Calculated properties

When LAU-type SiO2 at 225 K and 2 bar (10% Kr in Ar) is calculated with VASP (rev-vdW-DF2), the adsorption selectivity is 16.8.

When Th3In intermetallic (No. 223) is calculated with PBE, the E_form is 0.0 eV/atom.

When sulvanite-type Cu3TaS4 is calculated with HSE06, the theoretical E_gap is 2.9 eV. When it is measured, the band gap is 2.75 eV (powder, optical measurement).

We ran r²SCAN on ErRh3B2 (P6/mmm) and found that its V/N is 13 A^3/atom. When ErRh3B2 (C2/m) is measured, the volume is 12.85 Å³/atom (diffraction).

We ran PET-MAD, on structures that it relaxed and DFT didn't on the (11-20) surface of Mg2NiSi (P63/mmc) (remark: on (11−20), with the saddle 0.23 eV below the gas) and found that its MLIP activation barrier E_a for H2 dissociation from the gas phase at MLIP-optimized geometries is 0.00 eV.

We ran r2SCAN+rVV10 on Tl2CuCoCl6 (C2/m) and found that its V/N is 23 A^3/atom.

When Ga2Al2SeS5 (Pmc21) is calculated with optB86b-vdW, the E_form is -0.9 eV/atom.

We ran r²SCAN on Pb2(SO3)(SO4) (Pm) and found that its theoretical E_gap is 4.0 eV.

We ran r²SCAN on sodium platinum hydride (Na2PtH6) (No. 225) and found that its crystallographic density D_x is 4.28 g cm⁻³, its decomposition energy (negative if stable) is -87 meV per atom and its E_coh is 2.86 eV/atom.

When lanthanum titanium tin antimonide (LaTi3SnSb3) (No. 42) is calculated with r²SCAN, the crystallographic density D_x is 6.88 g cm⁻³, the decomposition energy (negative if stable) is 43 meV per atom, the E_coh is 4.33 eV/atom and the density of states at the Fermi level is 0.37 per eV per atom.

When a (01-11)-oriented surface of nickel aluminum silicide (Ni2Al2Si) (No. 164) is calculated with RPBE, the C adsorption energy (RPBE) is 3.07 eV, the O adsorption energy (RPBE) is -0.09 eV and the RPBE adsorption energy difference E_ads(C) − E_ads(O) is 3.16 eV.

When P on S's site in Na2Be3S4 (P-4m2) is calculated with r2SCAN, against HSE06's band edges, the acceptor ionization energy of the dopant is 1.05 eV and the deepest defect level measured from the nearest band edge is 1.05 eV.